rev-vdW-DF2 run on WMo₂Te₆ (P3m1), Re incorporated on the Mo sublattice (site 2 of 2), substitution level 1/8 finished: lattice parameter a = 3.539 angstrom, mean dopant–neighbour distance over the 6 closest atoms = 2.702 angstrom, atomic volume change ΔΩ/Ω0 = -0.104 %
PBE+D3(BJ) run on CsO (Immm) finished: electron band mass = 0.58 m₀
SevenNet-0 (machine-learned potential) run on InGaAl₂P₄ (P3m1) finished: average volume per atom = 22.1 Å³/atom
PBE+D3 run on Mg₃Zn₂CdO₆ (P31m), (101̄0) face, d_slab = 14.9 Å finished: conduction band minimum below the vacuum level = 4.30 eV
PBE+D3(BJ) run on Bi4SeS5 (Pm) finished: average spacing between adjacent layers = 9.213 angstrom
DFT (r2SCAN) run on Nb2CN (Imm2), (100) surface, 9.0 Å film (remark: doubtful: it includes the strain energy of another functional's geometry) finished: surface energy σ = 2.83 J m-2
DFT-PBEsol run on InAlO3 (R3c) finished: average volume per atom = 10.2 Å³/atom
AM05 run on Sb₃In₂ (P3̄m1), (101̄1) face, d_slab = 10.7 Å (remark: doubtful: it includes the strain energy of another functional's geometry) finished: surface energy σ = 0.33 J m-2
DFT-PBEsol run on CoAl₄ (I4/m), (001) face, d_slab = 5.7 Å (remark: doubtful) finished: electronic density of states near the Fermi level (within about 0.2 eV) = 0.989 states/eV per atom
DFT-PBE run on MgHg₂ (I4/mmm) finished: average volume per atom = 22.8 Å³/atom; vs observed: volume 21.60 Å³/atom (diffraction)
vdW-DF run on CrMoN₂ (P3m1), C incorporated on the N sublattice (site 1 of 4), 25% C-doped (remark: doubtful) finished: electronic density of states near the Fermi level (within about 0.4 eV) = 0.519 states/eV per atom
DFT (LDA) run on PtPdGeSi (Pm), neutral Si vacancy (next to 2 Pd and 4 Pt), 32-atom cell, from the pure elements finished: formation energy E_f = 1.53 eV
DFT-PBEsol run on Ti2CN (P4/mmm), (110) surface, 6.4 Å film finished: electronic density of states near the Fermi level (within about 0.2 eV) = 0.310 states/eV per atom
DFT-PBEsol run on baddeleyite (ZrO₂), (001) face, d_slab = 5.2 Å finished: conduction band minimum below the vacuum level = 3.17 eV; vs observed: ZrO2 (phase not stated): electron affinity 2.07 eV
DFT (LDA) run on CuPt-ordered Ga₀.₅In₀.₅As (R3m), (112̄0) face, d_slab = 4.2 Å (remark: doubtful: it includes the strain energy of another functional's geometry) finished: surface energy σ = 0.56 J m-2
DFT-PBE run on ordered Hf₀.₅Ti₀.₅O₂ (Pmc2₁) finished: calculated max. energy gap near EF = 2.614 eV, calculated energy gap between occupied and unoccupied states = 2.614 eV; vs observed: Hf0.5Ti0.5O2 (orthorhombic, Pbcn): optical gap 3.42 eV (film, as deposited, indirect allowed transition, XPS Hf:Ti 0.48:0.52, optical absorption)
RPBE run on Na₂LiN₃O₆ (Cm), neutral N-site vacancy (2-fold site), supercell size: 24 atoms finished: net magnetic moment of the simulation cell (spin only) = 1 μB, largest atomic spin magnetic moment = 0.509 μB
DFT (r2SCAN) run on NiCu₂Zn (P4/mmm), neutral Cu-site vacancy, 32-atom supercell, referenced to the pure elements finished: formation energy E_f = 1.20 eV
DFT (LDA) run on CoAg (R-3m), (10-10) surface, 3.9 Å film finished: electronic density of states near the Fermi level (within about 0.2 eV) = 1.810 states/eV per atom, spin polarization around the Fermi energy = -82.30 %, largest atomic spin magnetic moment = 1.943 μB
DFT-PBEsol run on ordered Hf₀.₅Zr₀.₅C (P4/mmm), neutral Zr-on-Hf antisite defect, supercell size: 32 atoms finished: electronic density of states near the Fermi level (within about 0.4 eV) = 0.150 states/eV per atom
r2SCAN+SOC run on ordered In₀.₇₅Ga₀.₂₅Se (I422) (remark: doubtful: it includes the strain energy of another functional's geometry) finished: mixing energy relative to InSe and GaSe in the I4/mcm structure = 42.40 meV/atom
DFT-PBEsol run on SiGeN₂O (Cc) finished: average volume per atom = 12.9 Å³/atom
DFT-PBE run on ordered Sc₀.₆In₀.₄N (C2/m), (100) face, d_slab = 9.2 Å finished: vacuum work function = 5.14 eV
MACE-MPA-0 (machine-learned potential) run on Al₂GaBNP₃ (Amm2) finished: average volume per atom = 15.8 Å³/atom
r2SCAN+SOC run on Si₂CGe (Pmc2₁) finished: electronic density of states near the Fermi level (within about 0.4 eV) = 0.070 states/eV per atom
DFT-PBEsol run on Bi₂Sb₄Te₆Se₃, two-dimensional (2D) nanosheet finished: calculated band gap = 0.55 eV
DFT-PBE run on CaMgGe2Si2 (R3m) finished: electronic density of states near the Fermi level (within about 0.2 eV) = 0.207 states/eV per atom
DFT-PBEsol run on NaI (Fm3̄m), Te incorporated on the I sublattice, substitution level 1/16 finished: net magnetic moment of the simulation cell (spin only) = 1 μB, largest atomic spin magnetic moment = 0.369 μB
HSEsol run on Ga3As2Sb (I-4m2) finished: calculated min. direct gap = 0.771 eV
DFT-PBE run on IrPd2NiGe2 (P21/m), (010) surface, 5.7 Å film finished: surface energy σ = 1.45 J m-2
DFT (r2SCAN) run on CoNi₃Al₄ (Im3̄m), Sn incorporated on the Al sublattice, substitution level 1/16 (remark: doubtful: it includes the strain energy of another functional's geometry) finished: energy of substitution = 1.87 eV
rev-vdW-DF2 run on CdH₂O₂ (P3̄m1), two-dimensional (2D) nanosheet, number of layers: 4 (remark: doubtful) finished: hole effective mass mh* harmonically averaged over directions = 1.067 m₀